Calculated properties

With MACE-MPA-0 (machine-learned potential), we obtain for Na2TaNbO6 (Fm-3m) (+2% uniaxial strain along [110]) an energy relative to the unstrained structure of 3.426 meV atom⁻¹ and a uniaxial stress σ (positive in tension) of 4.327 GPa. With RPBE+D3, we obtain for orthorhombic SnGeN2 (Ima2) (ε_biax = +1% in the (001) plane) (remark: doubtful: the differences between the cells may be largely numerical noise or rounding) an electron effective mass m* of 0.28 m_0. With r²SCAN, we obtain for monoclinic Ti4Mn2Ag3O13 (C2/m) a magnetization M of 0.32 Bohr magnetons per atom. With LDA, we obtain for tetragonal MnCuCd2 (P4/mmm) (under biaxial strain of +2.4% in the (001) plane, other dimensions fixed) a DOS near EF (about ±0.2 eV) of 0.563 states/eV per atom, a spin polarisation near the Fermi level of -48.37 % and a largest single-site spin moment (m_max) of 4.109 μ_B. With MACE-MPA-0 (machine-learned potential), we obtain for tetragonal Ti3MoRuCo (P4mm) (ε_biax = +0.5% in the (001) plane) an energy relative to the unstrained structure of 0.783 meV atom⁻¹ and an average in-plane stress (σxx + σyy)/2 (tensile > 0) of 1.716 GPa. Calculations on tetragonal AlGaN2 (P4/mmm) with SevenNet-l3i5 (machine-learned potential) yield a bulk modulus B0 of 247 GPa. Calculations on L10 FeNi (ε_biax = +2% in the (001) plane) with rSCAN yield a mean atomic volume of 11.3 Å^3/atom. As measured, unstrained FeNi (P4/mmm) has a volume of 11.49 Å³/atom (diffraction). With PBE+D3(BJ), we obtain for W3VS7Se (P3m1) a DOS near EF (about ±0.4 eV) of 0.174 states/eV per atom, a spin polarisation near the Fermi level of -23.34 % and a largest single-site spin moment (m_max) of 0.672 μ_B. Calculations on tetragonal MnCo6Pt (P4/mmm) with r²SCAN yield a magnetization M of 1.85 Bohr magnetons per atom. Calculations on Ruddlesden-Popper Ba2ZrS4 (ε_biax = -0.5% in the (001) plane) with PBEsol yield a mean atomic volume of 27.0 Å^3/atom. Calculations on orthorhombic TaW (Cmmm) with LDA yield a DOS near EF (about ±0.2 eV) of 0.650 states/eV per atom and a mean Fermi speed of 7.210 10⁵ m/s. Calculations on monoclinic Ta5HfC3Si3 (Cm) (ε_biax = -2% in the (001) plane) with PBEsol yield a DOS near EF (about ±0.4 eV) of 0.402 states/eV per atom, an energy relative to the unstrained structure of 13.09 meV atom⁻¹ and an average in-plane stress (σxx + σyy)/2 (tensile > 0) of -7.874 GPa. With MACE-MPA-0 (machine-learned potential), we obtain for monoclinic Y2AlBN4 (Cm) (under an applied pressure of 7.5 GPa) a mean atomic volume of 12.6 Å^3/atom. With EAM (force field), we obtain for monoclinic Fe3Co2 (C2/m) (ε_biax = +2% in the (010) plane) a mean atomic volume of 11.5 Å^3/atom. Calculations on hexagonal close-packed lithium (-2% [11-20] uniaxial strain) with PET-MAD-S 1.6 (machine-learned potential) yield a lowest optical phonon frequency at Γ (imaginary shown as negative) of 142.2 cm⁻¹. Calculations on TiSiC2 (P3m1) with PW91 (remark: doubtful: it includes the strain energy of another functional's geometry) yield a ΔEf of -0.19 eV atom⁻¹.